Simulation summary

crystal, symmetry, case, experimental value, theory, remark, result
MgPt3S8, R-3m, -, -, rVV10, -, E_form -0.48 eV atom⁻¹
SrAs2O6, C2/m, with the lattice vectors of SrV2O6, -, HSE, -, theoretical smallest direct gap 3.938 eV
Rb2Ca2SbBi, P4mm, -, -, SevenNet-0 (machine-learned potential), doubtful: it relaxed to a cell whose proportions differ from the given one's by over 8%, C44 7.71 GPa; Hill-averaged Poisson ratio 0.302; polycrystalline P-wave velocity 2.697 km s⁻¹; v_t (polycrystal) 1.438 km s⁻¹; Debye temperature from elastic wave velocities 136.1 K
CuPt4Al5, P4/m, -, -, PET-MAD-S 1.6 (machine-learned potential), doubtful: it relaxed to a cell whose proportions differ from the given one's by over 8%, C44 76.10 GPa; Hill-averaged Poisson ratio 0.371; polycrystalline P-wave velocity 4.272 km s⁻¹; v_t (polycrystal) 1.934 km s⁻¹; Debye temperature from elastic wave velocities 268.1 K
manganous oxide (MnO), Cmc21, -, "MnO (Fm-3m): band gap = 4.1 eV (powder, O K-edge x-ray emission and absorption)", vdW-DF-cx, doubtful: the gap is so narrow that the bands may be crossed or inverted, theoretical band gap 0.14 eV
HfSnO4, I41/amd, -, -, r²SCAN, -, maximum zone-centre vibrational frequency of the computational cell 863.9 cm-1
Mg2CrSO8, Amm2, -, -, r²SCAN, doubtful, hole conductivity effective mass (directional harmonic mean) 1.921 mₑ
Ta2WRu3, Amm2, -, -, GGA-PBEsol, -, DOS near E_F (about ±0.2 eV) 0.758 states/eV per atom; Hill shear modulus 88.78 GPa; modulus of elasticity (Hill average) 240.8 GPa; ħω_p (directional average) 5.987 eV; mean ρ_0 × λ over crystal directions 7.511 10⁻¹⁶ Ω m²; Hill-averaged Poisson ratio 0.356
YIr2Al3, P6/mmm, -, -, MACE-MPA-0 (machine-learned potential), -, volume 17.4 A^3/atom
Ti2Ru3P2, R3m, -, -, GGA-PBEsol, without LO-TO splitting, highest Γ-point phonon frequency 329 cm-1
CdHg2ZnTeS3, Amm2, -, -, Stillinger-Weber (force field), -, Hill shear modulus 27.84 GPa; modulus of elasticity (Hill average) 73.05 GPa; maximum zone-centre vibrational frequency of the computational cell 406.2 cm-1; CdHg2ZnTe4–CdHg2ZnS4 mixing energy (Amm2 endmembers as reference) 10.08 meV per atom; Hill-averaged Poisson ratio 0.312; polycrystalline P-wave velocity 3.969 km s⁻¹
FrAu2CuS2, C2/m, -, -, r²SCAN, without LO-TO splitting, highest Γ-point phonon frequency 391 cm-1
YB, Cmcm, -, -, HSE, -, theoretical band gap 0.00 eV
K3F2Br, Immm, -, -, SevenNet-0 (machine-learned potential), -, bulk modulus B_0 21 GPa
RuGa2, Fddd, pressurized to 3 GPa, -, PBEsol+DMFT, -, largest long-lived d-shell local moment in the paramagnetic state 0.000 Bohr magnetons; max. instantaneous d moment 1.456 Bohr magnetons
NiPt2Rh, P4/mmm, -, -, GGA-PBEsol, -, volume 13.6 A^3/atom
In3AlPNSb2, Pm, -, -, MACE-MPA-0 (machine-learned potential), -, bulk modulus B_0 57 GPa
Mg2AgGaTe4, I-42m, uniaxial [001] strain of +3%, -, r²SCAN+SOC, -, strain energy E_s 2.365 meV per atom; uniaxial tensile stress (negative in compression) 0.819 GPa
Lu4S3O4, Amm2, with the lattice vectors of Y4S3O4, -, r²SCAN, without LO-TO splitting, highest Γ-point phonon frequency 546 cm-1
La5ScIn2N2, I4/mmm, -, -, PET-OMat-S (machine-learned potential), -, bulk modulus B_0 68 GPa
MnHgS2, Pmc21, -, -, PET-OMat-S (machine-learned potential), not the ground state, Hill shear modulus 14.94 GPa; modulus of elasticity (Hill average) 41.04 GPa; Hill-averaged Poisson ratio 0.374; polycrystalline P-wave velocity 3.689 km s⁻¹; v_t (polycrystal) 1.655 km s⁻¹; Debye temperature from elastic wave velocities 191.8 K
Pd5In, Cmmm, -, -, PET-OMat-S (machine-learned potential), -, E_form -0.32 eV atom⁻¹
SrGa2H6, R3m, on the lattice of RaGa2H6, -, r²SCAN+D3(BJ), -, lowest zone-centre optic mode frequency (negative when imaginary) -468.4 cm-1
zircon-type hafnium(IV) silicate, -, biaxially strained by +2% in the (100) plane, -, r²SCAN+SOC, -, strain energy E_s 14.53 meV per atom; avg. in-plane stress (+ = tension) 10.38 GPa
Ga3Al2N3Sb2, R3m, -, -, GGA-PBEsol, -, volume 16.5 A^3/atom
InHBr2, P63/mmc, -, -, r²SCAN+D3(BJ), without LO-TO splitting, highest Γ-point phonon frequency 959 cm-1
AuPt2Sn, P4/mmm, -, -, optB88-vdW, -, volume 17.7 A^3/atom
molybdenum hemicarbide (Mo2C), P-3m1, -, -, PBEsol+DMFT, -, largest long-lived d-shell local moment in the paramagnetic state 0.068 Bohr magnetons; max. instantaneous d moment 1.749 Bohr magnetons; quasiparticle mass renormalisation 1.104
SnGe, P-6m2, uniaxial [0001] strain of -2%, -, PET-OMat-S (machine-learned potential), -, volume 29.7 A^3/atom
Lu2In, P63/mmc, -, -, r²SCAN, -, volume 26.0 A^3/atom
MgHg2BeTe4, P-4m2, -, -, TPSS, -, CBM effective mass 0.09 mₑ
TiCrNiAl, F-43m, -, -, PBEsol+DMFT, -, largest long-lived d-shell local moment in the paramagnetic state 2.334 Bohr magnetons; max. instantaneous d moment 2.870 Bohr magnetons